{"compound": "monoclinic AgIrF7", "space_group": "C2", "method": "DFT (r2SCAN)", "volume [Å³ per atom]": 16.5, "experimental value": "AgIrF7 (Pnma): volume = 15.35 Å³/atom (diffraction)"}
{"compound": "rhombohedral Y2Fe3Ir", "space_group": "R-3m", "method": "DFT (PBE)", "volume [Å³ per atom]": 16.8}